Calculated properties

| compound | space group | system | method | remark | result | experiment |
|---|---|---|---|---|---|---|
| GeSSeSn | R3̄m, rhombohedral | - | PBEsol | - | formation energy per atom -0.35 eV atom⁻¹ | - |
| AlRhF6 | R-3 | - | AM05 | - | formation energy per atom -2.63 eV atom⁻¹ | - |
| CGaTa₂ | R3m, rhombohedral | - | OFR2 | - | formation energy per atom -0.57 eV atom⁻¹ | - |
| ScPtBi | F-43m | - | LDA | - | calculated electronic band gap 0.00 eV | - |
| As₄Cd₂GeSi | I4̄, tetragonal | - | PET-OMAD-S (machine-learned potential) | - | formation energy per atom -0.08 eV atom⁻¹ | - |
| Mg2PbZnSe4 | I-42m | - | HSE06 | - | calculated electronic band gap 2.04 eV | - |
| rocksalt AlN | - | -3% biaxial strain parallel to (110), zero out-of-plane strain | PBEsol | - | total (electronic + ionic) dielectric constant 15.0 | unstrained AlN (wurtzite, P63mc): static permittivity 8.5 (approximate) |
| Ba4RhAsBrCl | P2/m | +2% uniaxial strain along [010], other dimensions held | r²SCAN | - | calculated lowest direct bandgap 1.282 eV | - |
| Ir₃Mn₂RhTa₂ | Fmmm, orthorhombic | - | AM05 | doubtful: it includes the strain energy of another functional's geometry | formation energy per atom -0.41 eV atom⁻¹ | - |
| BO₆RuSr₂ | Fm3̄m, cubic | - | PBEsol | not the ground state; doubtful | volume 10.1 A^3/atom | - |
| AuGeSc | F4̄3m, cubic | - | HSE06 | doubtful: it includes the strain energy of another functional's geometry | formation energy per atom -0.76 eV atom⁻¹ | - |
| Al₅C₃N | P6₃mc, hexagonal | under biaxial strain of -3% in the (101̄0) plane | PBEsol | doubtful | total (electronic + ionic) dielectric constant 15.1 | - |
| Co₂Cu₅Ni | P2/m, monoclinic | - | PBEsol | - | bulk elastic modulus 191 GPa | - |
| Ga₂Ir₂Sc | I4/mmm, tetragonal | lattice parameters set to LaIr₂Ga₂ values | OFR2 | - | DOS within ~0.2 eV of E_F 0.503 states/eV per atom | - |
| Ta2Nb3W | Cmmm | - | PBEsol | - | bulk elastic modulus 210 GPa | - |
| Pd₄Ru₂Sc₃Zr₃ | I4/mmm, tetragonal | under biaxial strain of -1.6% in the (110) plane | PBEsol | - | calculated electronic band gap 0.00 eV | - |
| tetragonal KN₃ | - | - | r²SCAN0 | - | calculated electronic band gap 6.51 eV | - |
| AlInN₂ | Pmm2, orthorhombic | - | PET-MAD-S 1.6 (machine-learned potential) | - | κ_l,avg (300 K) 71.08 W m-1 K-1; mean κ_lat of the monoisotopic crystal at T = 300 K 71.63 W m-1 K-1 | - |
| B₂NbV | Pmc2₁, orthorhombic | - | r²SCAN | - | volume 10.3 A^3/atom | - |
| In₂NTi₆ | P3̄m1, trigonal | - | PBEsol | - | volume 15.8 A^3/atom | - |
| SrZnO2 | R-3m | +2% biaxial strain in the (10-10) plane | HSE06 | - | calculated electronic band gap 3.77 eV | SrZnO2 (Pnma): band gap 3.95 eV (nanostructure, optical absorption edge) |
| C₂CuK | P4/mmm, tetragonal | - | LDA | - | bulk elastic modulus 42 GPa | - |
| CdHgTe2 | Pmc21 | - | PBEsol | - | formation energy per atom -0.25 eV atom⁻¹ | - |
| Pd₂Ta | I4/mmm, tetragonal | - | PET-OMAD-S (machine-learned potential) | - | formation energy per atom -0.48 eV atom⁻¹ | - |